When HfZr3S8 [I-42m, #121] (under an applied pressure of 1.5 GPa) is calculated with DFT-PBE, the electron effective mass m* is 0.26 m_e.
When TiNbN2 [P4/mmm] (-2% uniaxial strain along [100]) is calculated with rVV10, the V/N is 10.4 Å3/atom.
When a two-dimensional structure of AgGaSSe is calculated with DFT-PBEsol, the mean density of states in a window of roughly ±0.2 eV centred on E_F is 0.682 states/eV per atom and the average in-plane Young's modulus of the sheet is 22.56 N/m.
When WMo3Te8 [P-6m2] is calculated with hybrid DFT (HSE06), the calculated minimum vertical band gap is 1.288 eV.
We ran LAK on TaNbCN [Pm, #6] (+3% uniaxial deformation along [100]) and found that its mean density of states in a window of roughly ±0.2 eV centred on E_F is 0.471 states/eV per atom.
When ReSSe [R3m, #160] is calculated with rev-vdW-DF2, the V/N is 18.7 Å3/atom.
When wurtzite SiC (ε_biax = +2% in the (0001) plane, all other strains zero) is calculated with PET-OMAD-S (machine-learned potential), the E_strain is 15.00 meV atom⁻¹ and the mean in-plane stress (negative in compression) is 11.09 GPa.
We ran DFT-PBE on Ga2AsSb [P3m1] and found that its volumetric mass density is 5.179 g cm⁻³, its average distance from each atom to its closest neighbor is 2.553 Å, its unit cell dimension a is 4.227 Å, its c lattice constant is 6.966 Å and its average distance from the Ga site to its 4 nearest neighbors is 2.598 Å.
We ran DFT (r2SCAN) on CuTiSn [P63mc, #186] (remark: doubtful) and found that its mean density of states in a window of roughly ±0.2 eV centred on E_F is 0.474 states/eV per atom.
When ZnIn2SiO6 [P-6m2, #187] is calculated with PBEsol+D3(BJ), the V/N is 11.4 Å3/atom.
We ran rVV10 on AlP [P63/mmc, #194] and found that its calculated minimum vertical band gap is 1.281 eV. In experiments on AlP (phase not stated), the smallest direct gap is 3.62 eV (77 K).
We ran DFT (r2SCAN) on SrAl2ZrO6 [P4/mmm, #123] (under an applied pressure of 2 GPa) and found that its electron effective mass m* is 0.64 m_e.
We ran DFT-PBEsol on ScMoC2 [P63/mmc, #194] and found that its formation energy from the elements is -0.45 eV per atom.
When Fe2PCl [P4mm, #99] (uniaxially strained by +2% along [110], zero transverse strain) is calculated with rev-vdW-DF2, the average distance from each atom to its closest neighbor is 2.314 Å, the shortest P–X distance (X in the first shell) is 2.283 Å and the maximum first-shell P–neighbour separation r_max is 2.283 Å.
We ran DFT (r2SCAN) on AgPt3Au2 [C2, #5] and found that its unit cell dimension a is 4.922 Å, its length of lattice vector b is 8.566 Å, its c lattice constant is 4.858 Å, its volumetric mass density is 18.49 g cm⁻³, its average distance from each atom to its closest neighbor is 2.790 Å and its lattice parameter β (conventional cell) is 107.6 °.
When antifluorite K2Se [Fm-3m, #225] is calculated with DFT (LDA), the V/N is 34.8 Å3/atom. In the lab, it shows a volume of 37.69 Å³/atom (diffraction).